First-principles data

formula & space group & method & volume [Å³/atom] & observed \\
\hline
GaPaTe & I4/mmm & PBEsol & 24 & - \\
Li3P2PdSr4 & R3m & r2SCAN & 27 & - \\
1T-Nb2CS2 & P-3m1 & r2SCAN+D4 & 16 & volume = 15.82 Å³/atom (diffraction) \\
B2 CsF & - & r2SCAN & 24 & CsF (Fm-3m): volume = 27.11 Å³/atom (diffraction) \\
B2Os2Sr & Fddd & PBEsol & 15 & - \\
CCuLa & C2/m & r2SCAN & 19 & - \\
Na3Dy5Cl18 & P3 & r2SCAN & 23 & - \\
scheelite-type F4LiSc & - & r2SCAN & 10 & - \\
Ru2ThY & Pm-3m & r2SCAN+rVV10 & 21 & - \\
GaNaO2 & R-3m & r2SCAN & 10 & GaNaO2 (Pna21): volume = 13.12 Å³/atom (diffraction) \\
RhTeI & P3m1 & r2SCAN+rVV10 & 27 & - \\
Ag5CdEu & I-4m2 & r2SCAN & 20 & - \\